DFT results

| Compound | Space group | measured | Method | Bulk modulus B [GPa] |
|---|---|---|---|---|
| Ta3W4GeSi13 | I4mm | - | r2SCAN+rVV10 | 216 |
| MgTe$_2$ | #61 | - | r2SCAN+rVV10 | 42 |
| Al$_7$O$_3$(PO$_4$)$_5$ | #1 | - | DFT (r2SCAN) | 44 |
| MoO$_3$ | #87 | - | r2SCAN+U | 70 |
| ZnGaBO$_4$ | #146 | - | DFT (r2SCAN) | 175 |
| ScHfZrN$_3$ | #44 | - | DFT (r2SCAN) | 253 |
| LaS | #194 | LaS (Fm-3m): bulk modulus = 89 GPa (powder, synchrotron X-ray diffraction in a diamond anvil cell) | DFT (r2SCAN) | 77 |
| Bi2ZnTiO6 | Pc | - | DFT (r2SCAN) | 61 |
| B1 TbSb | - | - | r2SCAN+rVV10 | 67 |
| Mn$_2$Al$_3$Ge | #5 | - | DFT (r2SCAN) | 86 |
| Mn$_2$FeH$_5$ | #129 | - | DFT (r2SCAN) | 89 |
| HfTiO$_4$ | #2 | HfTiO4 (columbite-type (alpha-PbO2), disordered cations, Pbcn): bulk modulus = 147 GPa (ceramic, 300 K, high-pressure x-ray diffraction) | DFT (r2SCAN) | 183 |
| LiInSi | F-43m | - | DFT (r2SCAN) | 55 |